formula & space group & case & functional & remark & result & measured \\
\hline
BiSnSbTe$_4$ & R3m & - & DFT (LDA) & - & density of states within about 0.2 eV of the Fermi level 0.231 states/eV per atom & - \\
VTi$_3$O$_8$ & Cmmm & (001) in-plane biaxial strain of +2.4% & DFT-PBEsol & - & largest spin moment on one atom 0.812 μB; energy relative to the unstrained cell 12.39 meV/atom; mean in-plane stress, positive in tension 8.232 GPa & - \\
α-quartz GeO2 & P3121 & - & PBE+D3 & - & energy relative to the P3221 structure 0.00 meV/atom & - \\
Al$_2$NP & P3m1 & (10$\bar{1}$0) in-plane biaxial strain of +1.2% & PET-MAD-S 1.6 (machine-learned potential) & - & energy relative to the unstrained cell 3.476 meV/atom; mean in-plane stress, positive in tension 3.051 GPa & - \\
TaBiCd$_2$O$_6$ & R$\bar{3}$ & (0001) in-plane biaxial strain of -3% & LAK & - & mean electron effective mass 0.52 electron masses & - \\
ZrHfN$_2$F$_2$ & P$\bar{4}$m2 & +3% [110] uniaxial strain & HSE06@PBE & - & calculated band gap 4.88 eV & - \\
HfSeTe & C2/m & -0.5% uniaxial strain along [010] & PBE+D3(BJ) & - & longest distance from Te to its first shell of neighbours 2.885 Å; mean transverse strain 0.084 % & - \\
GeSi$_3$C$_4$ & Pmm2 & - & DFT (LDA) & - & volume 10.8 Å³ per atom & - \\
Se & Pmma & (001) in-plane biaxial strain of -3% & r2SCAN+D3(BJ) & - & density of states within about 0.2 eV of the Fermi level 0.380 states/eV per atom; mean Fermi velocity 10.83 10⁵ m/s; mean in-plane stress, positive in tension -5.158 GPa & - \\
CuIn3 & P63/mmc & - & optB88-vdW & doubtful: it includes the strain energy of another functional's geometry & formation energy 0.18 eV per atom & - \\
Sb$_2$GeO$_5$ & Cmc2$_1$ & - & DFT-PBE & - & hole mass (harmonic mean over directions) 2.352 m_e & - \\
wurtzite GaP & - & - & CHGNet 0.3.0 (machine-learned potential) & - & bulk modulus 88 GPa & GaP (F-43m): bulk modulus = 88.7 GPa \\
simple cubic Bi & Pm$\bar{3}$m & - & DFT (LDA) & - & volume 32.6 Å³ per atom & Bi (R-3m): volume = 35.39 Å³/atom (diffraction) \\
Ni$_{16}$V$_6$P$_7$ & Fm$\bar{3}$m & - & DFT-PBE & - & net magnetic moment 0.31 μB per atom & - \\
NbTa$_2$CN$_2$ & Cm & 44% unlike-species pairs, Cm ordering & optB88-vdW & - & density of states within about 0.4 eV of the Fermi level 0.232 states/eV per atom & - \\
InCo$_2$Y$_2$ & P4/mbm & - & DFT-PBE & - & formation energy -0.29 eV per atom & - \\
Sn4Ge3 & C2/m & +2.4% biaxial strain in the (010) plane, other dimensions held & DFT-PBE & - & density of states within about 0.2 eV of the Fermi level 0.501 states/eV per atom; mean in-plane stress, positive in tension 1.963 GPa & - \\
AlCl3 & C2/m, No. 12 & +0.5% strain applied along the [010] axis & PBE0 & - & calculated band gap 7.34 eV & - \\
NiBi2SnO6 & R3 & - & DFT-PBEsol & - & formation energy -1.28 eV per atom & - \\
Ti3TlN & Pm-3m & - & DFT-PBE & doubtful: it includes the strain energy of another functional's geometry & formation energy -0.75 eV per atom & - \\
TiWO$_4$ & Cmmm & - & DFT-PBEsol & doubtful: it includes the strain energy of another functional's geometry & formation energy -2.48 eV per atom & - \\
FeCoV2O6 & P-1 & - & PBE+U & - & formation energy -2.02 eV per atom & - \\
ZnSn$_2$CuO$_4$ & P4mm & under 0.5 GPa pressure & r2SCAN+D3(BJ) & - & lattice constant a 3.806 Å; lattice constant c 7.722 Å; density 6.388 g/cm³; mean distance to the nearest neighbour 2.033 Å; shortest distance from O to its first shell of neighbours 1.933 Å; longest distance from O to its first shell of neighbours 2.187 Å & - \\
GaCuCoSb & Pmc2$_1$ & (001) in-plane biaxial strain of +1% & DFT-PBEsol & - & lattice constant a 3.674 Å; lattice constant b 5.922 Å; lattice constant c 5.612 Å; density 8.539 g/cm³; mean distance to the nearest neighbour 2.436 Å; shortest distance from Ga to its first shell of neighbours 2.358 Å & - \\